Relaxed structures from a DFT study of Ce on Ta's site in LiTaO3 (R3c)

They can include metastable forms and reference structures, such as a clean host or a free molecule. Learned potentials proposed many of the starting structures, and made any amorphous part.

A periodic cell (CeLi16O48Ta15, charge -1), relaxed in r2SCAN with forces of up to 0.29 eV/Å left:
80
Lattice="5.1374 -8.8982 0 -5.1374 -8.8982 0 -5.1374 -2.9661 -9.201" pbc="T T T"
Li -2.554 -16.309 -9.165
Li -5.141 -11.851 -9.186
Li 0.001 -11.857 -9.163
Li -2.567 -7.422 -9.177
Ta -5.136 -14.828 -8.482
Ta -7.683 -10.362 -8.496
Ta -2.592 -10.372 -8.489
Ta -5.13 -5.955 -8.492
O -4.227 -19.339 -7.648
O -1.681 -11.782 -7.64
O -4.356 -4.462 -7.64
O -4.13 -16.152 -7.529
O -6.783 -15.035 -7.527
O -1.644 -15.044 -7.516
O -4.489 -13.293 -7.531
O -6.696 -11.697 -7.518
O -4.229 -10.571 -7.521
O -7.042 -8.839 -7.528
O -1.925 -8.841 -7.524
O -4.134 -7.271 -7.519
Li -2.58 -13.378 -6.863
Li -7.651 -13.346 -6.856
Li -5.136 -8.893 -6.876
Li -0.018 -8.851 -6.88
Ta -2.586 -16.313 -6.171
Ta -5.125 -11.881 -6.173
Ta -2.557 -7.4 -6.17
Ce 0.004 -11.854 -6.12
O -3.583 -17.659 -5.232
O -3.279 -14.825 -5.208
O -1.1 -13.435 -5.174
O -6.07 -13.221 -5.21
O -3.469 -12.066 -5.225
O -5.755 -10.335 -5.213
O -0.819 -10.129 -5.164
O -3.574 -8.712 -5.207
O -6.076 -7.635 -5.207
O -0.926 -7.539 -5.202
O -3.223 -5.856 -5.236
O -3.219 -3.119 -5.166
Li -5.123 -5.988 -4.556
Li -2.517 -19.229 -4.534
Li -2.626 -10.36 -4.534
Li -0.001 -5.925 -4.516
Ta -2.551 -13.367 -3.875
Ta -5.137 -8.898 -3.887
Ta -0.028 -8.901 -3.875
Ta -2.557 -4.419 -3.87
O -1.647 -18.014 -2.928
O -4.238 -13.554 -2.931
O 0.913 -13.533 -2.937
O -1.908 -11.816 -2.935
O -4.118 -10.214 -2.93
O 0.998 -10.232 -2.932
O -4.499 -7.355 -2.933
O 0.659 -7.351 -2.929
O -1.553 -5.787 -2.932
O -1.601 -14.683 -2.845
O -1.64 -9.063 -2.842
O -1.885 -2.939 -2.845
Li 0 -11.859 -2.226
Li -2.565 -7.383 -2.242
Li 2.546 -7.422 -2.236
Li 0.029 -2.978 -2.241
Ta 0.005 -14.835 -1.577
Ta -2.568 -10.38 -1.576
Ta 2.573 -10.38 -1.574
Ta 0.001 -5.93 -1.613
O -3.572 -11.742 -0.674
O 1.897 -8.826 -0.674
O -3.455 -6.119 -0.675
O -0.994 -16.148 -0.619
O -0.631 -13.291 -0.62
O 1.563 -11.698 -0.613
O -0.92 -10.594 -0.614
O -3.217 -8.859 -0.619
O -0.998 -7.258 -0.637
O 1.645 -6.132 -0.631
O -0.645 -4.404 -0.635
O -0.926 -1.677 -0.61

A periodic cell (CeLi16O48Ta15, charge +1), relaxed in r2SCAN with forces of up to 0.35 eV/Å left:
80
Lattice="5.1374 -8.8982 0 -5.1374 -8.8982 0 -5.1374 -2.9661 -9.201" pbc="T T T"
Li -7.676 -16.3 -9.159
Li -5.1 -3.02 -9.154
Ta -5.094 -14.842 -8.49
Ta -7.699 -10.317 -8.508
Ta -5.168 -5.988 -8.52
Ta -2.57 -10.378 -8.434
Li -7.649 -13.35 -7.901
O -4.407 -4.447 -7.672
O -4.214 -19.362 -7.605
O -6.775 -15.045 -7.563
O -1.66 -11.759 -7.561
O -4.128 -16.168 -7.529
O -1.666 -15.049 -7.547
O -4.516 -13.278 -7.534
O -6.778 -11.684 -7.466
O -4.25 -10.548 -7.517
O -7.031 -8.821 -7.545
O -1.929 -8.842 -7.501
O -4.131 -7.243 -7.508
Li -2.576 -13.377 -6.87
Li -0.025 -8.873 -6.857
Li -5.141 -8.836 -6.859
Ta -2.583 -16.314 -6.177
Ta -5.13 -11.805 -6.23
Ta -2.553 -7.341 -6.184
Ce 0.055 -11.922 -6.118
O -1.199 -13.417 -5.3
O -3.566 -17.673 -5.236
O -3.282 -14.841 -5.205
O -6.092 -13.181 -5.207
O -3.53 -12.06 -5.209
O -5.783 -10.309 -5.217
O -0.751 -10.192 -5.177
O -3.56 -8.681 -5.219
O -6.063 -7.621 -5.226
O -0.915 -7.54 -5.216
O -3.204 -5.818 -5.189
Li -2.6 -10.345 -4.588
Li -5.166 -5.968 -4.631
Li -5.044 -14.891 -4.527
Li -2.434 -19.019 -4.363
O 0.944 -12.573 -4.043
Ta -2.583 -13.346 -3.905
Ta -5.095 -8.857 -3.902
Ta -0.035 -8.884 -3.898
Ta -2.296 -4.518 -3.899
O -1.9 -11.818 -2.96
O -1.881 -2.885 -2.982
O -1.611 -17.976 -2.92
O -1.55 -14.646 -2.882
O -4.25 -13.569 -2.943
O -4.114 -10.203 -2.947
O 1.036 -10.14 -2.912
O -1.638 -9.061 -2.87
O -4.49 -7.31 -2.94
O 0.657 -7.33 -2.933
O -1.569 -5.855 -2.861
O 1.042 -13.436 -2.83
Li -5.111 -11.857 -2.267
Li 2.544 -7.434 -2.29
Li 0.001 -11.746 -2.189
Li -2.582 -7.414 -2.213
Ta -2.575 -10.393 -1.635
Ta 2.588 -10.35 -1.579
Ta 0.079 -5.97 -1.56
Ta -0.077 -14.896 -1.54
O -3.47 -6.123 -0.707
O -0.634 -4.412 -0.659
O -0.906 -1.702 -0.652
O -0.981 -16.196 -0.577
O -0.617 -13.308 -0.623
O -3.545 -11.719 -0.646
O 1.569 -11.679 -0.633
O -0.947 -10.603 -0.601
O -3.179 -8.887 -0.589
O 1.933 -8.82 -0.643
O -0.958 -7.266 -0.604
O 1.71 -6.122 -0.618
Li 0.011 -8.917 -0.079
Li -2.554 -4.444 -0.008

A periodic cell (CeLi16O48Ta15, charge +3), relaxed in r2SCAN with forces of up to 0.43 eV/Å left:
80
Lattice="5.1374 -8.8982 0 -5.1374 -8.8982 0 -5.1374 -2.9661 -9.201" pbc="T T T"
Li -7.656 -16.278 -9.197
Ta -5.164 -5.986 -8.551
Ta -5.095 -14.84 -8.519
Ta -7.659 -10.304 -8.513
Ta -2.563 -10.401 -8.427
O -4.436 -4.366 -7.75
Li -7.642 -13.401 -7.658
O -4.212 -19.181 -7.635
O -6.767 -15.09 -7.606
O -4.561 -13.244 -7.573
O -6.998 -8.776 -7.558
O -4.086 -16.079 -7.494
O -1.619 -14.958 -7.508
O -1.682 -11.791 -7.49
O -4.246 -10.57 -7.505
O -1.936 -8.86 -7.477
O -4.138 -7.22 -7.507
O -6.868 -11.654 -7.35
Li -2.695 -13.389 -6.946
Li -5.111 -8.847 -6.869
Li -5.139 -17.637 -6.838
Ce 0.17 -11.755 -6.318
Ta -2.503 -16.307 -6.204
Ta -5.085 -11.82 -6.205
Ta -2.554 -7.375 -6.231
O -3.19 -5.698 -5.331
O -3.563 -17.565 -5.225
O -3.029 -14.694 -5.223
O -5.974 -13.266 -5.189
O -3.454 -12.094 -5.221
O -5.754 -10.34 -5.189
O -0.687 -10.207 -5.201
O -3.547 -8.653 -5.194
O -6.02 -7.649 -5.234
O -0.922 -7.524 -5.23
O -0.706 -13.333 -4.785
Li -4.916 -14.936 -4.725
Li -2.552 -10.378 -4.578
Li -4.961 -6.18 -4.601
Li -2.442 -18.996 -4.412
Ta -2.237 -4.638 -3.958
O 0.269 -12.645 -3.897
Ta -5.1 -8.901 -3.89
Ta -0.053 -8.85 -3.889
Ta -2.671 -13.354 -3.759
O 0.958 -13.631 -3.084
O -2.078 -2.937 -3.13
O -1.634 -18.008 -2.939
O -4.308 -13.519 -2.878
O -1.969 -11.781 -2.928
O -4.135 -10.206 -2.902
O 0.995 -10.158 -2.947
O -1.652 -9.052 -2.888
O -4.524 -7.322 -2.932
O 0.664 -7.296 -2.944
O -1.651 -14.649 -2.752
O -1.587 -5.893 -2.831
Li 2.542 -7.467 -2.319
Li -0.041 -2.908 -2.264
Li -2.639 -7.458 -2.205
Li -0.117 -11.654 -2.144
Ta -2.585 -10.371 -1.595
Ta 2.535 -10.364 -1.619
Ta -0.079 -14.925 -1.508
Ta 0.078 -6 -1.512
O -0.929 -1.776 -0.752
O 1.554 -11.712 -0.676
O -3.455 -6.111 -0.726
O -0.591 -13.302 -0.646
O -3.543 -11.711 -0.63
O -0.933 -10.584 -0.626
O 1.941 -8.85 -0.633
O -3.179 -8.83 -0.594
O -0.934 -7.301 -0.565
O 1.697 -6.14 -0.576
O -0.65 -4.437 -0.633
O -0.971 -16.239 -0.535
Li -5.108 -9.033 -0.173
Li -2.579 -4.448 -0.058
Li 0.048 -8.957 -0.05

A periodic cell (CeLi16O48Ta15, atomic moments summing to 0.9 μB), relaxed in r2SCAN with forces of up to 0.16 eV/Å left:
80
Lattice="5.1374 -8.8982 0 -5.1374 -8.8982 0 -5.1374 -2.9661 -9.201" pbc="T T T"
Li -2.565 -16.302 -9.167
Li -5.135 -11.864 -9.183
Li 0.002 -11.858 -9.193
Li -2.562 -7.419 -9.171
Ta -5.138 -14.827 -8.483
Ta -7.675 -10.361 -8.502
Ta -2.598 -10.374 -8.495
Ta -5.126 -5.951 -8.495
O -4.243 -19.339 -7.665
O -1.68 -11.787 -7.64
O -4.353 -4.446 -7.647
O -4.117 -16.139 -7.526
O -6.779 -15.051 -7.524
O -1.63 -15.03 -7.504
O -4.504 -13.286 -7.531
O -6.721 -11.695 -7.499
O -4.236 -10.578 -7.524
O -1.926 -8.855 -7.519
O -7.045 -8.837 -7.527
O -4.132 -7.269 -7.519
Li -5.152 -17.729 -6.888
Li -7.645 -13.367 -6.864
Li -2.6 -13.379 -6.876
Li -5.136 -8.894 -6.87
Ta -2.576 -16.32 -6.173
Ta -5.125 -11.872 -6.17
Ce 0.015 -11.849 -6.166
Ta -2.571 -7.407 -6.174
O -3.589 -17.652 -5.23
O -3.252 -14.81 -5.207
O -1.08 -13.425 -5.179
O -6.084 -13.214 -5.206
O -3.468 -12.073 -5.223
O -5.759 -10.334 -5.211
O -0.826 -10.143 -5.166
O -3.578 -8.718 -5.208
O -6.071 -7.634 -5.207
O -0.926 -7.575 -5.202
O -3.21 -5.859 -5.234
O -3.238 -3.113 -5.157
Li -2.514 -19.222 -4.528
Li -2.641 -10.36 -4.529
Li -5.107 -5.995 -4.545
Li 0.005 -5.929 -4.532
Ta -2.577 -13.365 -3.855
Ta -5.139 -8.897 -3.881
Ta -2.542 -4.436 -3.854
Ta -0.012 -8.878 -3.849
O -1.896 -11.812 -2.953
O -1.65 -18.019 -2.929
O -1.602 -14.676 -2.852
O -4.244 -13.548 -2.922
O 0.917 -13.537 -2.942
O -4.114 -10.212 -2.927
O 0.996 -10.24 -2.945
O -4.503 -7.352 -2.932
O 0.668 -7.342 -2.923
O -1.547 -5.799 -2.926
O -1.631 -9.064 -2.843
O -1.886 -2.945 -2.846
Li 0.005 -11.862 -2.222
Li -2.57 -7.39 -2.25
Li 2.556 -7.425 -2.24
Li 0.025 -2.965 -2.241
Ta -0.008 -14.837 -1.575
Ta -2.57 -10.374 -1.572
Ta 2.577 -10.384 -1.572
Ta -0.001 -5.926 -1.594
O -3.57 -11.741 -0.674
O 1.895 -8.828 -0.68
O -3.461 -6.116 -0.67
O -1.003 -16.153 -0.624
O -0.631 -13.293 -0.621
O 1.56 -11.695 -0.616
O -0.923 -10.595 -0.614
O -3.212 -8.853 -0.621
O -0.999 -7.261 -0.63
O 1.644 -6.129 -0.626
O -0.648 -4.401 -0.626
O -0.924 -1.68 -0.612

A periodic cell (CeLi16O48Ta15, charge +2, atomic moments summing to 0.9 μB), relaxed in r2SCAN with forces of up to 0.57 eV/Å left:
80
Lattice="5.1374 -8.8982 0 -5.1374 -8.8982 0 -5.1374 -2.9661 -9.201" pbc="T T T"
Li -7.678 -16.291 -9.171
Ta -5.098 -14.838 -8.497
Ta -7.678 -10.319 -8.506
Ta -5.177 -5.987 -8.534
Ta -2.577 -10.388 -8.422
Li -7.654 -13.354 -7.918
O -4.431 -4.412 -7.711
O -4.217 -19.32 -7.611
O -6.779 -15.041 -7.565
O -7.02 -8.804 -7.556
O -4.12 -16.146 -7.526
O -1.66 -15.019 -7.542
O -4.521 -13.269 -7.55
O -1.672 -11.763 -7.517
O -4.259 -10.548 -7.513
O -1.95 -8.841 -7.481
O -4.138 -7.228 -7.505
O -6.806 -11.68 -7.416
Li -2.613 -13.384 -6.871
Li -5.136 -8.832 -6.855
Li -0.023 -8.84 -6.857
Ta -2.568 -16.314 -6.196
Ce 0.098 -11.879 -6.181
Ta -5.107 -11.805 -6.229
Ta -2.56 -7.334 -6.204
O -3.574 -17.64 -5.246
O -3.202 -14.792 -5.222
O -1.051 -13.408 -5.193
O -6.026 -13.225 -5.2
O -3.489 -12.073 -5.226
O -5.761 -10.328 -5.201
O -0.73 -10.183 -5.198
O -3.559 -8.65 -5.203
O -6.061 -7.648 -5.231
O -0.93 -7.518 -5.215
O -3.237 -5.745 -5.222
Li -4.988 -14.896 -4.56
Li -2.588 -10.346 -4.617
Li -5.159 -6.045 -4.633
Li -2.431 -18.989 -4.388
Ta -2.569 -13.34 -3.877
Ta -5.098 -8.86 -3.894
Ta -0.051 -8.868 -3.906
Ta -2.262 -4.568 -3.944
O 0.773 -12.607 -3.815
O -1.905 -11.796 -2.954
O 1.026 -10.157 -2.952
O -1.951 -2.907 -3.046
O -1.619 -17.981 -2.922
O -4.225 -13.566 -2.927
O -4.123 -10.204 -2.936
O -1.643 -9.052 -2.878
O -4.505 -7.3 -2.932
O 0.67 -7.325 -2.937
O -1.54 -5.858 -2.879
O -1.537 -14.639 -2.847
O 1.072 -13.532 -2.816
Li 2.545 -7.443 -2.312
Li -0.003 -2.949 -2.282
Li -0.07 -11.68 -2.162
Li -2.593 -7.413 -2.213
Ta -2.589 -10.384 -1.633
Ta 2.565 -10.351 -1.596
Ta 0.097 -5.976 -1.555
Ta -0.096 -14.932 -1.484
O 1.545 -11.697 -0.668
O -3.465 -6.13 -0.704
O -0.631 -4.415 -0.665
O -0.923 -1.73 -0.694
O -0.626 -13.326 -0.606
O -3.548 -11.713 -0.642
O -0.954 -10.601 -0.604
O -3.172 -8.874 -0.585
O 1.922 -8.841 -0.631
O -0.951 -7.267 -0.6
O 1.718 -6.135 -0.609
O -0.988 -16.247 -0.542
Li 0.017 -8.933 -0.077
Li -2.564 -4.451 -0.03
Li 0.042 -0.101 -0.013

A periodic cell (CeLi16O48Ta15, charge -2, atomic moments summing to 0.9 μB), relaxed in r2SCAN with forces of up to 0.26 eV/Å left:
80
Lattice="5.1374 -8.8982 0 -5.1374 -8.8982 0 -5.1374 -2.9661 -9.201" pbc="T T T"
Li -5.142 -11.85 -9.18
Li -7.679 -7.414 -9.175
Li -2.57 -7.435 -9.186
Li 0.001 -11.848 -9.132
Ta -5.132 -14.841 -8.492
Ta -7.691 -10.368 -8.491
Ta -2.582 -10.39 -8.498
Ta -5.121 -5.95 -8.489
O -4.225 -19.323 -7.673
O -1.702 -11.806 -7.671
O -4.325 -4.488 -7.664
O -4.132 -16.164 -7.534
O -1.648 -15.05 -7.524
O -6.785 -15.033 -7.531
O -4.49 -13.303 -7.531
O -6.685 -11.701 -7.518
O -4.23 -10.577 -7.517
O -7.035 -8.841 -7.528
O -1.931 -8.844 -7.516
O -4.133 -7.284 -7.522
Li -2.569 -13.406 -6.886
Li -7.651 -13.336 -6.87
Li -5.131 -8.9 -6.885
Li -0.039 -8.874 -6.873
Ta -2.591 -16.314 -6.171
Ta -5.113 -11.892 -6.18
Ta -2.544 -7.394 -6.184
Ce 0.006 -11.876 -6.077
O -3.576 -17.667 -5.232
O -3.307 -14.844 -5.213
O -1.126 -13.53 -5.161
O -6.036 -13.235 -5.197
O -3.457 -12.066 -5.226
O -5.748 -10.341 -5.21
O -0.861 -10.055 -5.167
O -3.575 -8.703 -5.2
O -6.077 -7.645 -5.208
O -0.92 -7.511 -5.205
O -3.224 -5.862 -5.232
O -3.129 -3.114 -5.157
Li -2.515 -19.219 -4.523
Li -2.636 -10.333 -4.527
Li -5.122 -6.007 -4.548
Li 0.005 -5.926 -4.497
Ta -2.536 -13.38 -3.883
Ta -5.133 -8.907 -3.899
Ta -0.036 -8.904 -3.879
Ta -2.548 -4.419 -3.889
O -1.647 -18.017 -2.927
O -4.239 -13.561 -2.935
O 0.908 -13.537 -2.944
O -1.889 -11.818 -2.944
O -4.115 -10.223 -2.937
O 1.002 -10.246 -2.948
O -4.503 -7.365 -2.925
O 0.665 -7.347 -2.93
O -1.544 -5.799 -2.929
O -1.611 -14.696 -2.82
O -1.643 -9.06 -2.828
O -1.881 -2.954 -2.813
Li 0.003 -11.865 -2.232
Li -2.56 -7.379 -2.238
Li 2.544 -7.426 -2.23
Li 0.033 -2.993 -2.239
Ta 0.009 -14.836 -1.592
Ta -2.568 -10.384 -1.578
Ta 2.583 -10.382 -1.585
Ta 0.004 -5.938 -1.622
O -3.567 -11.757 -0.69
O 1.885 -8.829 -0.685
O -3.446 -6.116 -0.685
O -0.985 -16.148 -0.611
O -0.634 -13.293 -0.618
O 1.562 -11.697 -0.607
O -0.917 -10.596 -0.615
O -3.218 -8.869 -0.619
O -0.996 -7.263 -0.641
O 1.647 -6.137 -0.634
O -0.639 -4.408 -0.637
O -0.923 -1.676 -0.613

A periodic cell (CeLi16O48Ta15, charge +3), relaxed in r2SCAN with forces of up to 0.26 eV/Å left:
80
Lattice="5.1374 -8.8982 0 -5.1374 -8.8982 0 -5.1374 -2.9661 -9.201" pbc="T T T"
Li -7.581 -16.376 -9.108
Li -5.12 -11.89 -9.12
Ta -4.998 -6.161 -8.809
Ta -5.154 -14.795 -8.484
Ta -2.616 -10.333 -8.491
Ta -7.716 -10.371 -8.425
O -4.536 -13.232 -7.563
O -1.622 -11.724 -7.628
O -4.113 -7.293 -7.563
O -4.252 -19.361 -7.547
O -4.001 -16.026 -7.499
O -6.767 -15.036 -7.518
O -4.222 -10.554 -7.488
O -7.076 -8.788 -7.503
O -1.899 -8.827 -7.535
O -6.716 -11.67 -7.43
O -1.433 -14.767 -7.284
O -4.588 -4.675 -7.328
Li -2.725 -13.243 -7.064
Li -5.153 -17.638 -6.957
Li -5.129 -8.879 -6.84
Li -2.465 -4.466 -6.71
O -0.428 -14.159 -6.395
Ta -5.123 -11.858 -6.171
Ta -2.549 -7.422 -6.159
Ta -2.609 -16.38 -6.084
Ce -0.096 -11.688 -6.03
O -3.347 -12.139 -5.279
O -3.599 -17.672 -5.176
O -3.117 -14.749 -5.161
O -6.064 -13.182 -5.174
O -5.725 -10.353 -5.16
O -3.576 -8.703 -5.197
O -6.065 -7.654 -5.194
O -0.887 -7.544 -5.21
O -3.163 -5.871 -5.217
O -3.342 -3.16 -5.198
O -0.912 -10.071 -5.073
Li -0.052 -5.928 -4.622
Li -2.722 -10.376 -4.543
Li -4.983 -6.139 -4.463
Li -2.506 -1.509 -4.479
Ta -5.141 -8.895 -3.862
Ta -2.57 -4.423 -3.863
Ta -0.038 -8.856 -3.825
Ta -2.781 -13.339 -3.739
O -1.556 -14.589 -2.978
O 0.885 -13.533 -2.974
O -1.886 -11.8 -3.008
O -1.629 -18.013 -2.887
O -4.079 -10.209 -2.917
O 0.978 -10.186 -2.901
O -4.501 -7.342 -2.932
O 0.683 -7.282 -2.925
O -1.562 -5.773 -2.889
O -1.946 -2.897 -2.889
O -4.334 -13.433 -2.794
O -1.646 -8.963 -2.759
Li -5.223 -11.712 -2.476
Li -2.523 -16.307 -2.251
Li -2.647 -7.31 -2.258
Li -0.001 -11.862 -2.223
Ta -0.013 -14.82 -1.593
Ta -2.515 -10.279 -1.606
Ta -0.058 -6.065 -1.583
Ta 2.56 -10.366 -1.546
O -1.072 -16.106 -0.685
O -3.491 -11.784 -0.66
O -3.496 -6.198 -0.654
O -0.588 -13.287 -0.595
O 1.586 -11.692 -0.591
O -0.905 -10.599 -0.636
O 1.903 -8.823 -0.633
O -1.023 -7.315 -0.574
O 1.594 -6.086 -0.608
O -0.811 -4.496 -0.556
O -0.885 -1.74 -0.605
O -3.252 -8.947 -0.478
Li 2.398 -13.426 -0.048
Li 5.025 -8.828 -0.041

A periodic cell (CeLi16O48Ta15, charge +2, atomic moments summing to 0.9 μB), relaxed in r2SCAN with forces of up to 0.23 eV/Å left:
80
Lattice="5.1374 -8.8982 0 -5.1374 -8.8982 0 -5.1374 -2.9661 -9.201" pbc="T T T"
Li -5.099 -11.907 -9.199
Li -2.555 -7.405 -9.137
Ta -5.153 -5.984 -8.556
Ta -5.122 -14.851 -8.504
Ta -7.622 -10.311 -8.499
Ta -2.62 -10.392 -8.447
Li -7.65 -13.357 -7.913
O -4.428 -4.377 -7.77
O -4.154 -19.143 -7.581
O -6.792 -15.053 -7.552
O -4.077 -16.084 -7.489
O -1.613 -14.974 -7.525
O -4.573 -13.279 -7.511
O -1.788 -11.826 -7.519
O -4.281 -10.585 -7.513
O -1.956 -8.872 -7.485
O -6.954 -8.779 -7.546
O -4.13 -7.234 -7.529
O -6.822 -11.681 -7.395
Li -2.723 -13.428 -6.965
Li -5.159 -17.616 -6.839
Li -5.087 -8.87 -6.835
Ce 0.049 -11.736 -6.399
Ta -2.491 -16.313 -6.206
Ta -5.141 -11.865 -6.167
Ta -2.566 -7.367 -6.202
O -3.544 -17.561 -5.216
O -3.003 -14.686 -5.232
O -3.466 -12.096 -5.205
O -5.77 -10.335 -5.195
O -0.728 -10.129 -5.235
O -3.555 -8.69 -5.203
O -6.013 -7.644 -5.216
O -0.914 -7.499 -5.243
O -3.252 -5.831 -5.198
O -6.126 -13.177 -5.137
O -0.597 -13.33 -4.848
Li -5.008 -14.843 -4.652
Li -2.57 -10.355 -4.625
Li -5.044 -6.174 -4.483
Li -2.454 -19.03 -4.399
O 0.478 -12.552 -4.249
Ta -5.102 -8.914 -3.882
Ta -0.051 -8.849 -3.911
Ta -2.462 -4.601 -3.867
Ta -2.601 -13.34 -3.802
O -2.093 -2.877 -3.1
O -1.871 -11.783 -2.952
O 0.666 -7.272 -2.969
O -1.636 -18.001 -2.932
O -4.219 -13.504 -2.894
O -4.12 -10.232 -2.909
O 0.983 -10.141 -2.949
O -1.649 -9.033 -2.888
O -4.532 -7.379 -2.883
O -1.556 -5.836 -2.871
O -1.577 -14.65 -2.79
O 1.132 -13.679 -2.599
Li 0.046 -11.844 -2.343
Li 2.553 -7.46 -2.297
Li -0.079 -2.928 -2.31
Li -2.621 -7.43 -2.213
Ta -2.54 -10.385 -1.63
Ta 2.521 -10.358 -1.615
Ta 0.072 -5.979 -1.564
Ta -0.078 -14.921 -1.471
O -0.942 -1.768 -0.75
O 1.892 -8.827 -0.666
O -3.452 -6.157 -0.655
O -0.643 -4.413 -0.674
O -3.52 -11.704 -0.637
O 1.534 -11.686 -0.643
O -0.943 -10.586 -0.572
O -3.134 -8.862 -0.579
O -0.922 -7.275 -0.589
O 1.696 -6.126 -0.608
O -0.979 -16.276 -0.515
O -0.652 -13.355 -0.539
Li -5.083 -9.045 -0.313
Li -2.578 -4.432 -0.064

A periodic cell (CeLi16O48Ta15, charge +1), relaxed in r2SCAN with forces of up to 0.11 eV/Å left:
80
Lattice="5.1374 -8.8982 0 -5.1374 -8.8982 0 -5.1374 -2.9661 -9.201" pbc="T T T"
Li -5.142 -3.042 -9.152
Li -5.148 -11.889 -9.097
Ta -5.106 -14.88 -8.487
Ta -7.682 -10.367 -8.45
Ta -5.193 -6.018 -8.517
Ta -2.562 -10.445 -8.402
Li -7.665 -13.406 -7.826
O -4.448 -4.47 -7.691
O -6.796 -15.106 -7.562
O -4.198 -19.4 -7.526
O -4.13 -16.198 -7.519
O -1.675 -15.047 -7.509
O -4.517 -13.348 -7.487
O -1.607 -11.794 -7.525
O -4.216 -10.66 -7.474
O -7.031 -8.869 -7.477
O -1.912 -8.89 -7.459
O -4.166 -7.308 -7.545
O -6.762 -11.748 -7.431
Li -2.572 -13.369 -6.805
Li -5.143 -8.965 -6.829
Li 0.017 -8.909 -6.822
Ta -2.59 -16.307 -6.166
Ta -2.569 -7.466 -6.248
Ta -5.173 -11.96 -6.126
Ce 0.151 -11.94 -6.059
O -3.364 -5.864 -5.306
O -3.647 -17.613 -5.215
O -3.246 -14.815 -5.19
O -3.507 -12.123 -5.176
O -5.734 -10.367 -5.21
O -0.75 -10.22 -5.153
O -3.593 -8.724 -5.211
O -6.11 -7.682 -5.171
O -1.003 -7.53 -5.168
O -1.067 -13.379 -5.148
O -6.11 -13.291 -5.108
Li -2.395 -18.925 -4.648
Li -2.614 -10.41 -4.59
Li -0.111 -14.935 -4.492
Li 0.08 -5.983 -4.5
O -3.047 -2.861 -4.476
Ta -5.108 -8.937 -3.867
Ta -0.084 -8.894 -3.864
Ta -2.573 -4.82 -3.93
Ta -2.571 -13.378 -3.837
O -2.234 -2.903 -3.206
O -1.676 -18.06 -2.937
O 0.92 -13.663 -2.926
O -4.236 -13.596 -2.877
O -1.885 -11.842 -2.906
O -4.133 -10.271 -2.915
O -1.708 -9.067 -2.861
O -4.498 -7.42 -2.889
O 0.65 -7.353 -2.905
O -1.59 -14.718 -2.845
O 0.875 -10.159 -2.801
O -1.585 -5.915 -2.831
Li 0.043 -11.947 -2.261
Li 2.577 -7.427 -2.273
Li -4.986 -11.901 -2.157
Li -2.608 -7.484 -2.118
Ta -2.558 -10.403 -1.593
Ta 2.473 -10.316 -1.576
Ta -0.023 -14.894 -1.543
Ta 0.067 -6.011 -1.53
O -3.584 -11.747 -0.654
O -0.681 -4.446 -0.66
O -0.984 -1.819 -0.747
O -1.003 -16.22 -0.578
O -0.631 -13.336 -0.614
O 1.541 -11.737 -0.649
O -3.196 -8.913 -0.555
O 1.881 -8.854 -0.587
O -0.969 -7.305 -0.556
O -3.471 -6.19 -0.618
O 1.676 -6.163 -0.557
O -0.971 -10.604 -0.53
Li -2.56 -13.348 -0.01
Li -2.589 -4.485 -0.033

A periodic cell (CeLi16O48Ta15, atomic moments summing to 0.9 μB), relaxed in r2SCAN with forces of up to 0.16 eV/Å left:
80
Lattice="5.1374 -8.8982 0 -5.1374 -8.8982 0 -5.1374 -2.9661 -9.201" pbc="T T T"
Li -5.127 -11.852 -9.164
Li -0.009 -11.864 -9.181
Li -2.557 -7.431 -9.166
Ta -5.112 -14.847 -8.487
Ta -2.598 -10.381 -8.467
Ta -7.683 -10.326 -8.505
Ta -5.164 -5.972 -8.501
O -4.237 -19.331 -7.652
Li -7.63 -13.356 -7.69
O -4.383 -4.433 -7.681
O -1.672 -11.779 -7.613
O -4.125 -16.158 -7.51
O -6.78 -15.071 -7.535
O -1.652 -15.016 -7.494
O -4.518 -13.3 -7.512
O -6.731 -11.682 -7.499
O -4.244 -10.594 -7.52
O -1.948 -8.852 -7.505
O -7.035 -8.823 -7.518
O -4.15 -7.253 -7.499
Li -2.605 -13.352 -6.87
Li -5.123 -8.91 -6.862
Li -0.046 -8.845 -6.872
Ta -2.579 -16.313 -6.158
Ta -5.155 -11.89 -6.158
Ce 0.063 -11.874 -6.157
Ta -2.583 -7.37 -6.166
O -3.587 -17.645 -5.214
O -3.26 -14.81 -5.193
O -1.076 -13.4 -5.17
O -6.071 -13.213 -5.152
O -3.484 -12.078 -5.215
O -5.76 -10.329 -5.213
O -0.81 -10.157 -5.174
O -3.582 -8.714 -5.208
O -6.077 -7.625 -5.189
O -0.938 -7.576 -5.195
O -3.238 -5.867 -5.186
O -3.237 -3.041 -5.066
Li -2.643 -10.368 -4.596
Li -2.491 -19.175 -4.516
Li -5.12 -5.977 -4.502
Li 0.004 -5.938 -4.522
Ta -2.573 -13.359 -3.862
Ta -5.13 -8.895 -3.887
Ta -0.017 -8.886 -3.86
Ta -2.534 -4.446 -3.856
O -1.652 -18.03 -2.931
O -1.596 -14.68 -2.856
O 0.92 -13.551 -2.935
O -4.23 -13.545 -2.9
O -1.889 -11.813 -2.938
O -4.123 -10.222 -2.923
O 0.982 -10.241 -2.93
O -4.5 -7.366 -2.914
O 0.665 -7.347 -2.919
O -1.54 -5.801 -2.906
O -1.633 -9.059 -2.84
O -1.887 -2.967 -2.803
Li 0.012 -11.886 -2.252
Li -2.563 -7.377 -2.255
Li 2.564 -7.43 -2.222
Li 0.007 -2.971 -2.243
Ta -0.017 -14.845 -1.575
Ta -2.576 -10.378 -1.599
Ta 2.578 -10.383 -1.577
Ta 0.016 -5.936 -1.594
O 1.896 -8.835 -0.668
O -3.459 -6.115 -0.671
O -1.005 -16.158 -0.617
O -0.63 -13.295 -0.621
O -3.562 -11.724 -0.639
O 1.551 -11.697 -0.608
O -3.199 -8.874 -0.587
O -0.995 -7.257 -0.621
O 1.65 -6.133 -0.616
O -0.647 -4.402 -0.619
O -0.934 -1.681 -0.607
O -0.97 -10.587 -0.549
Li 2.568 -13.339 -0.009
